Crystal	Symmetry	Theory	Formation energy per atom [eV atom⁻¹]	experimental value
WIr2	No. 63	DFT-r2SCAN	-0.31	-
AgIn2I3	R-3	r2SCAN+rVV10	-0.43	-
BaSi2	No. 191	r2SCAN+rVV10	-0.42	BaSi2 (Pnma): formation enthalpy = -140 kJ/mol (powder, Knudsen effusion vapour pressures)
Ti3CuC2	No. 194	DFT-r2SCAN	-0.67	-
CaPd3H	No. 221	DFT-r2SCAN	-0.52	-
Y5IrPt2As2	No. 63	r2SCAN+rVV10	-1.38	-
BaSbO2Cl	No. 63	DFT-r2SCAN	-2.33	-
K2CuScCl6	No. 146	rev-vdW-DF2	-1.86	-
FeCoSi2	P21	DFT-r2SCAN	-0.40	-
Sr4P6ON12	No. 217	DFT-r2SCAN	-1.20	-
Cu7Hg2Ga7Cl32	P1	DFT-r2SCAN	-1.04	-
SrPd3	No. 221	DFT-r2SCAN	-0.37	-
Zr2Co2PbBi	P-4m2	DFT-r2SCAN	-0.28	-
BaLaGe	Pnma	DFT-r2SCAN	-0.67	-
YRu2P2	No. 139	DFT (LDA)	-1.13	-
Lu2Ni2In	No. 65	DFT-r2SCAN	-0.55	-